DFT results

Sb2TeSe2 (space group Pnma), (110) surface
functional: r2SCAN+rVV10
surface energy: 0.3 J m⁻²

MgAl3NOF12 (space group Cm)
functional: r2SCAN+rVV10
magnetic moment: 0.0 μB/atom

molybdenum triboride (space group R-3m)
functional: r²SCAN
cell volume per atom: 9 Å³ per atom

Sc3GaO6 (space group R-3)
functional: Boltzmann equation in r2SCAN
relative coherence contribution to the lattice thermal conductivity at 300 K (BTE, r2SCAN): 6.36 %
r2SCAN Boltzmann-transport lattice thermal conductivity anisotropy (highest/lowest direction) at 300 K: 1.09
κ_lat along the lowest-conductivity axis (T = 300 K, BTE, r²SCAN): 12.03 W/(m·K)
average relative linewidth ⟨Γ/ω⟩ at 300 K from the r2SCAN phonon Boltzmann equation: 1.53 %
r²SCAN-calculated mean κph at 300 K: 12.7 W/(m·K)

Li2LaScHg2Sb4 (space group P-3m1), temperature: 300, bands: hse06, doping: 20
functional: Boltzmann transport at a constant relaxation time (r2SCAN's bands fitted to HSE06's, with spin-orbit coupling)
S (p-type, 10²⁰ cm⁻³, 300 K, constant τ): 49 μV/K
inertial (conductivity) effective mass at 300 K with 10²⁰ holes/cm³: 0.29 m0
p-type Fermi surface complexity factor Nv*K* at 10²⁰ cm⁻³ and 300 K: 1.4
p-type power factor maximised over carrier concentration at 300 K for a 10 fs scattering time: 2.0 μW/(cm K²)
doping-optimized p-type power factor along the most favorable axis at 300 K for a 10 fs scattering time: 3.4 μW/(cm K²)
p-type PF_best/PF_worst at 300 K and the optimal doping for the best axis: 1.4

CdZnSi2As4 (space group I-4)
functional: HSE06
theoretical electronic band gap: 1.8 eV

YZrB4 (space group P6/mmm), spin-orbit: if heavy
functional: linear response in r2SCAN
dimensionless e-ph coupling constant: 0.28

Ca3Mg2Cu2As4 (space group P-3m1), (0001) face
functional: r²SCAN
surface energy: 0.7 J m⁻²

L12 CrNi3 (space group Pm-3m)
functional: r2SCAN, Reuss's bound at 300 K
r2SCAN Reuss-averaged bulk modulus at 300 K: 181.4 GPa

AlN (space group Pmn21)
functional: r²SCAN
cell volume per atom: 11 Å³ per atom
experimental value: AlN (P63mc): volume = 10.43 Å³/atom (diffraction)

Na6AgF12 (space group P-1)
functional: r2SCAN, harmonic
volumetric heat capacity at 298 K in the harmonic approximation (r2SCAN): 2.72 MJ/(m³·K)

LiLa3Y3Al3Se14 (space group P1)
functional: evGW0
theoretical electronic band gap: 2.9 eV

ScTaC2 (space group R-3m)
functional: r²SCAN
Fermi velocity (RMS average): 7.28 10⁵ m/s
plasma frequency for light polarized along a: 3.83 eV
plasma frequency for light polarized along b: 3.83 eV
plasma energy along the c direction: 3.60 eV

Sc2BiS (space group R-3m), (10-14) face
functional: r²SCAN
work function: 3.6 eV

LiCuO2 (space group C2/m), temperature: 300
functional: r2SCAN+U
lattice thermal conductivity along the most conductive direction at 300 K (BTE, r2SCAN+U): 33.18 W/(m·K)
average lattice thermal conductivity of the isotopically pure crystal at 300 K (BTE, r2SCAN+U): 15.72 W/(m·K)
r2SCAN+U BTE 4ph share of heat-carrying phonon scattering at T = 300 K: 15.1 %
MFP above which phonons contribute half of κL at 300 K from the Boltzmann transport equation with r²SCAN+U: 15.8 nm
κL along a at 300 K (BTE, r2SCAN+U): 6.18 W/(m·K)
r2SCAN+U phonon thermal conductivity in the b direction at 300 K from the Boltzmann transport equation: 33.18 W/(m·K)

Ta2CoNi4 (space group C2/m)
functional: r²SCAN
cell volume per atom: 12 Å³ per atom

Tl2CoMnO6 (space group P21/c)
functional: r2SCAN+U, without spin-orbit coupling, over all directions
electron effective mass: 0.30 m0

BiInO2 (space group P63/mmc)
functional: r2SCAN+rVV10
magnetic moment: 0.0 μB/atom

Sc5O7 (space group C2/m)
functional: r2SCAN, from the optical spectrum
ħω_p (Drude): 2.48 eV

GeSi4S6 (space group F-43m), carriers: both
functional: PBEsol, with the gap widened to HSE06's
ε∞ (scissor-corrected to the HSE06 gap): 4.8
static dielectric constant with the band gap corrected to the HSE06 value: 6.1

Ba2GaNbO6 (space group Fm-3m), gap: G0W0, wavelength: 193, period: 100, width: 30, height: 150
functional: r2SCAN with the gap of G0W0 from r2SCAN, with independent particles
refractive index n of the film at 193 nm: 2.58
film extinction coefficient at 193 nm: 1.22

PtGeSe (space group P213)
functional: r2SCAN+rVV10
K0: 141 GPa

Rb2BrCl5 (space group Pmn21)
functional: HSE06
theoretical electronic band gap: 3.8 eV

Be5Sb2SiTe4 (space group P-4m2)
functional: HSEsol
cell volume per atom: 23 Å³ per atom